At the r2SCAN+rVV10 level, CdSn5S6 (Pm) (-1.5% biaxial strain in the (010) plane) shows a V/N of 23 Å3/atom. According to r2SCAN+rVV10, Se (Pbam) (remark: doubtful: it relaxed to a cell whose proportions differ from the given one's by over 8%) has a V/N of 25 Å3/atom. In the lab, Se (P21/c) shows a volume of 30.28 Å³/atom (diffraction). At the DFT (PBEsol) level, SbGa₂AlN₄ (P4̄2m) shows a V/N of 13 Å3/atom. At the r2SCAN+D3(BJ) level, GaB₃N₃As (Pmm2) shows a V/N of 12 Å3/atom. At the SevenNet-0 (machine-learned potential) level, Tl₆AsSbO₆ (Cm) (at 1 GPa) shows a V/N of 22 Å3/atom. According to r2SCAN+rVV10, Cd3Ga8 (Immm) has a V/N of 20 Å3/atom. At the SevenNet-0+D3(BJ) (machine-learned potential) level, BaTi₂O₅ (C2) shows a V/N of 13 Å3/atom. Experiment gives it a volume of 12.70 Å³/atom (293 K, diffraction). According to DFT (PBEsol), purple plague (AuAl₂) (Fm3̄m) has a V/N of 18 Å3/atom. Experiment gives it a volume of 18.00 Å³/atom (diffraction).